DFT results

wurtzite MgSe in P63mc by r2SCAN -> K$_{0}$ 50 GPa; vs measured: MgSe (Fm-3m): bulk modulus 62.8 GPa (powder, energy-dispersive X-ray diffraction under pressure)
C14H12O3N4 in P21 by r2SCAN+D4 -> K$_{0}$ 18 GPa